{"formula": "alpha-PbO2-type GeO₂", "case": "start: r²SCAN", "xc": "G₀W₀@r²SCAN", "min. Eg^dir (G0W0, r2SCAN start) [eV]": 4.84, "energy of the minimum direct gap above Eg in r²SCAN-based G₀W₀ [eV]": 0.00, "experiment": "GeO2 (rutile, P42/mnm): band gap 4.68 eV (10 K, optical absorption)"}
{"formula": "Ca₄In₇RhO₁₆", "sg": "Pm, #6", "case": "(10-1) facet", "xc": "DFT (r2SCAN)", "surface formation energy [J/m²]": 1.5}